DFT results

At the GFN1-xTB (tight binding) level, ordered Sn$_{0.125}$Si$_{0.375}$Ge$_{0.5}$ (Amm2) (-3% equibiaxial strain in (001)) shows a V/N of 23.4 Å^3/atom. At the MACE-MPA-0 (machine-learned potential) level, AgGaOS (R3m) shows a ΔH$_{f}$ of -0.64 eV per atom. At the r²SCAN level, Mn$_{2}$BiCl (P3m1) shows a largest local magnetic moment (spin contribution) of 4.271 Bohr magnetons. According to MACE-MPA-0 (machine-learned potential), ordered Ge$_{0.25}$Si$_{0.75}$ (C2) (-4.5% equibiaxial strain in (001)) (remark: without LO-TO splitting) has a top zone-centre optical mode of 458 cm^-1. In experiments on Ge0.25Si0.75 (diamond-type random alloy, Fd-3m), the highest zone-centre phonon is 502 cm⁻¹ (film, 300 K, Raman scattering). At the rev-vdW-DF2 level, B2NP (P-6m2) shows an arithmetic mean of the Voigt and Reuss shear moduli of 42.73 GPa, a VRH Young's modulus of 110.5 GPa, a C$_{11}$ of 436.7 GPa, a C$_{12}$ of 230.0 GPa, a C$_{13}$ of -1.04 GPa and a C$_{33}$ of 29.97 GPa. At the GGA-PBEsol level, SrVSb$_{2}$ (I4/mmm) (-0.5% equibiaxial strain in (110)) shows a DOS within ~0.2 eV of E$_{F}$ of 0.684 states/eV per atom, a largest local magnetic moment (spin contribution) of 1.256 Bohr magnetons, an energy relative to the unstrained structure of 0.266 meV per atom and an average in-plane normal stress (+ tensile, − compressive) of -0.453 GPa. According to LAK, Li$_{3}$SbS$_{4}$ (I$\bar{4}$3m) has a ΔH$_{f}$ of -0.89 eV per atom. At the rev-vdW-DF2 level, Ge2Ni2O5 (P-3m1) shows a DOS within ~0.2 eV of E$_{F}$ of 0.726 states/eV per atom, a spin polarisation of the electronic states near the Fermi level of -28.80 % and a largest local magnetic moment (spin contribution) of 0.878 Bohr magnetons. According to DFT-LDA, ordered Sn$_{0.5}$Si$_{0.5}$O$_{2}$ (I4$_{1}$md) has a theoretical band-gap energy of 2.36 eV. At the GGA-PBEsol level, a sheet of ordered Zr$_{0.5}$Ti$_{0.5}$Se$_{2}$ shows an electron work function of 5.37 eV. According to SevenNet-l3i5 (machine-learned potential), Li$_{3}$Co$_{2}$VO$_{6}$ (C2/m) (-3% uniaxial strain parallel to [010]) has an energy relative to the unstrained structure of 3.686 meV per atom and a uniaxial stress (tension positive) of -4.655 GPa. At the SCAN level, ordered Zr$_{0.5}$Ti$_{0.5}$Si (Pmmn) shows a theoretical band-gap energy of 0.00 eV. At the MACE-MPA-0 (machine-learned potential) level, a sheet of PbSe (remark: without LO-TO splitting) shows a top zone-centre optical mode of 159 cm^-1. At the GGA-PBEsol level, Al2GeSiO7 (Cm) shows a theoretical lowest direct band-gap energy E$_{dir}$ of 3.668 eV. According to HSE06@PBE, GeSe2 (Ibam) (on the lattice of SiSe2) has a theoretical lowest direct band-gap energy E$_{dir}$ of 1.871 eV. Experiment gives unstrained GeSe2 (P21/c) a band gap of 2.5 eV (crystalline). According to DFT-LDA, TiVMnFe (P4mm) (remark: doubtful: the average over energy may be far from the value at the Fermi level itself, and can even change the other way) has a DOS within ~0.2 eV of E$_{F}$ of 0.310 states/eV per atom. According to MACE-MPA-0 (machine-learned potential), Ta$_{2}$WCo$_{9}$ (R3m) (+1.5% uniaxial strain parallel to [0001]) has an energy relative to the unstrained structure of 2.861 meV per atom and a uniaxial stress (tension positive) of 5.052 GPa. At the PET-MAD-S 1.6 (machine-learned potential) level, YScAlN$_{3}$ (C2/m) shows a V/N of 11.6 Å^3/atom. According to r²SCAN, MgInAlO$_{4}$ (R3m) (P = 3 GPa) has a V/N of 11.0 Å^3/atom. At the GGA-PBEsol level, NiAg (Pm$\bar{3}$m) shows a ΔH$_{f}$ of 0.30 eV per atom. At the GGA-PBE level, AlSc3O6 (Cm) shows a V/N of 11.6 Å^3/atom. At the LAK level, Ti (Fm-3m) shows a bulk modulus B$_{0}$ of 108 GPa. Experimentally, Ti (P63/mmc) has a bulk modulus of 105 GPa (polycrystal, 298 K). At the WC level, ordered Hf$_{0.5}$Zr$_{1.5}$CN (Cm) (-4.5% equibiaxial strain in (001)) (remark: doubtful: the k-mesh, or the interpolation on it, may be too coarse) shows a DOS within ~0.2 eV of E$_{F}$ of 0.248 states/eV per atom. At the r²SCAN level, MnTi$_{2}$O$_{4}$ (Fd$\bar{3}$m) shows a DOS within ~0.4 eV of E$_{F}$ of 0.458 states/eV per atom, a spin polarisation of the electronic states near the Fermi level of -81.89 % and a largest local magnetic moment (spin contribution) of 4.331 Bohr magnetons.